DFT (r2SCAN) gives TaRhNi2 in P4/mmm a density of states N(E) averaged over approximately EF ± 0.2 eV of 0.241 states/eV per atom, a mean Fermi velocity ⟨vF⟩ of 3.170 10⁵ m/s, a GH of 125.4 GPa, a modulus of elasticity (Hill average) of 323.2 GPa, a stiffness matrix element C11 of 388.6 GPa and a stiffness matrix element C12 of 210.8 GPa.

PBEsol+U gives Cd2GeO4 in I-42d a calculated minimum direct energy gap of 1.041 eV.

TASK predicts that ZrSn₂S₄Se₂ in Cm (+1.6% [010] uniaxial strain) (remark: doubtful) has a hole eff. mass (directional harmonic avg.) of 0.518 m₀.

DFT (r2SCAN) predicts that TiCo5 in F-43m (+2.25% biaxial strain in the (001) plane) (remark: doubtful) has a density of states N(E) averaged over approximately EF ± 0.2 eV of 1.049 states/eV per atom, a spin polarization around the Fermi energy of -54.67 %, a highest spin moment of any atom of 1.935 Bohr magnetons, an orbital magnetic moment of the most magnetic element of 0.072 Bohr magnetons, a strain energy of 7.906 meV per atom and a direction-averaged in-plane stress σip (positive for tension) of 4.442 GPa.

DFT (r2SCAN) predicts that VSe in Cmcm has a cell volume per atom of 18.5 A^3/atom. When VSe (P63/mmc) is measured, the volume is 16.59 Å³/atom (diffraction).

Stillinger-Weber (force field) predicts that ordered Cd₀.₁₂₅Hg₀.₃₇₅Zn₀.₅Se in P3m1 (-1.6% biaxial strain parallel to (101̄0)) has a cell volume per atom of 24.8 A^3/atom.

DFT (PBEsol) predicts that BaAg₂SnSe₃Te in P1 (-3% biaxial strain parallel to (001)) has a strong-absorption onset (α = 10 μm⁻¹) of 1.535 eV, a reflectance at 589 nm of 39.17 %, a real refractive index (589 nm) of 3.928, an extinction coefficient at 589 nm of 1.242, a real refractive index (193 nm) of 1.466 and an extinction coefficient at 193 nm of 2.013.

DFT (LDA) gives Mn₃FePt₂ in P4/mmm (remark: doubtful: it includes the strain energy of another functional's geometry) an enthalpy of formation of 0.05 eV atom⁻¹.

WC predicts that SrY₂S₃ in P3̄m1 (P3̄m1 (form 1) before relaxation) has a calculated bandgap energy of 0.00 eV.

DFT (PBEsol) gives Mg3Pb3Se5Te in P3m1 (on the lattice of Mg3Hg3Se5Te) a calculated bandgap energy of 0.45 eV.

hybrid DFT (HSE06) gives ordered Cd₀.₂₅Zn₀.₇₅O in P4̄m2 (-2.25% biaxial strain parallel to (001)) a cell parameter a of 3.240 Å, a unit cell dimension c of 9.796 Å, a density of 6.014 g cm⁻³, an average nearest-neighbor distance of 2.009 Å, a shortest O nearest-neighbour distance of 1.984 Å and a maximum first-shell O–neighbour separation r_max of 2.182 Å.

hybrid DFT (HSE06) predicts that AcMnTeO6 in P312 has a magnetic moment of 0.44 μB per atom.

DFT (r2SCAN) gives Cr₃Mn in Cmcm (lattice fixed to that of Cr₃Ru) a density of states N(E) averaged over approximately EF ± 0.2 eV of 1.206 states/eV per atom.

r²SCAN+D3(BJ) predicts that C₁₆H₁₀ZnN₄O₂ in P1̄ (under 3 GPa) has a hole eff. mass (directional harmonic avg.) of 1.728 m₀.

optPBE-vdW predicts that Ni2Cu7 in Immm (on the lattice of Ag2Cu7) has a magnetic moment of 0.07 μB per atom.

DFT (PBEsol) predicts that Zn₂Gd in Fd3̄m (+1% [110] uniaxial strain) has a density of 8.584 g cm⁻³, an average nearest-neighbor distance of 2.848 Å, a shortest Zn nearest-neighbour distance of 2.691 Å, a maximum first-shell Zn–neighbour separation r_max of 2.723 Å and an average strain perpendicular to the loading direction of -0.252 %.